r2SCAN gives MgIrZnSi [P-3m1] a volume of 15.6 Å³/atom.
r2SCAN+rVV10 gives RbYSe₂ (rubidium yttrium selenide) [R3̄m] a volume of 30.2 Å³/atom.
r2SCAN predicts that ErOsB₄ (erbium osmium boride) [Pbam] has a volume of 10.0 Å³/atom.
r2SCAN gives RbPuO(PO4) [C2/c] a volume of 15.9 Å³/atom.
r2SCAN predicts that intermetallic CaLa₈Co₄ [C2/m] has a volume of 32.0 Å³/atom.
r2SCAN+U predicts that Ce₃UO₈ (cerium uranium oxide) [R3̄m] has a volume of 13.6 Å³/atom.
r2SCAN gives RbTb₂CuS₄ (rubidium terbium copper sulfide) [Cmcm] a volume of 23.6 Å³/atom.
r2SCAN+rVV10 gives GdSbO₂Br₂ [P4mm] a volume of 19.6 Å³/atom.
r2SCAN gives Sc₂Ni₃B₆ (scandium nickel boride) [Cmmm] a volume of 9.6 Å³/atom.
r2SCAN gives intermetallic Y₂Ru₂Sn [C2/c] a volume of 21.6 Å³/atom.
r2SCAN predicts that CaRh₆GeAs₃ [P6̄m2] has a volume of 15.5 Å³/atom.
r2SCAN predicts that intermetallic SmCuIn [P6̄2m] has a volume of 21.7 Å³/atom.
r2SCAN gives CaY2Rh2 [P4/mbm] a volume of 22.9 Å³/atom.
r2SCAN+U+rVV10 gives TlHoCoCl₆ (thallium holmium cobalt chloride) [P312] a volume of 28.8 Å³/atom.
r2SCAN predicts that Na₃LiTh₂S₆ (sodium lithium thorium sulfide) [C2/m] has a volume of 23.8 Å³/atom.
r2SCAN+rVV10 predicts that Li₂HfBr₆ (lithium hafnium bromide) [P3̄1c] has a volume of 26.4 Å³/atom.
r2SCAN+rVV10 gives Ba₂CaYSe₄ (barium calcium yttrium selenide) [P2/m] a volume of 29.5 Å³/atom.
r2SCAN predicts that CsZnP3O9 [R3] has a volume of 16.3 Å³/atom.
r2SCAN+rVV10 gives Rb₃Tl₃PbCl₈ (rubidium thallium lead chloride) [R3̄m] a volume of 35.5 Å³/atom.
r2SCAN gives intermetallic TiIrZnAl [F4̄3m] a volume of 14.3 Å³/atom.
r2SCAN gives intermetallic V₁₂GaAl₃ [Pmmm] a volume of 13.8 Å³/atom.
r2SCAN+U+rVV10 predicts that Na₂CeMnCl₈ (sodium cerium manganese chloride) [P2/m] has a volume of 25.8 Å³/atom.
r2SCAN predicts that Ti11Sb5 [I422] has a volume of 18.4 Å³/atom.
r2SCAN+rVV10 predicts that KMo₃S₃ (potassium molybdenum sulfide) [P6₃/m] has a volume of 20.7 Å³/atom.
r2SCAN+rVV10 predicts that intermetallic CsBi [P2₁/c] has a volume of 48.2 Å³/atom.
r2SCAN gives Ca₂LaBiO₆ (calcium lanthanum bismuth oxide) [R3̄] a volume of 15.4 Å³/atom.
r2SCAN+rVV10 gives C₈H₉N₃O₃ [P2₁] a volume of 9.0 Å³/atom. In the lab, C8H9N3O3 (P21) shows a volume of 9.60 Å³/atom (173 K, diffraction).
r2SCAN+rVV10 gives Cs₅NiAs₂ (cesium nickel arsenide) [Cmcm] a volume of 40.4 Å³/atom.
r2SCAN gives intermetallic HfTiAu₆ [C2/m] a volume of 17.6 Å³/atom.
r2SCAN+rVV10 predicts that Na₃Pu₂HfSe₆ (sodium plutonium hafnium selenide) [C2/m] has a volume of 25.0 Å³/atom.
r2SCAN gives Sr3Zn4In2 [C2/m] a volume of 26.3 Å³/atom.
r2SCAN gives copper(II) tantalate (CuTa₂O₆) [P4₂/mnm] a volume of 11.4 Å³/atom.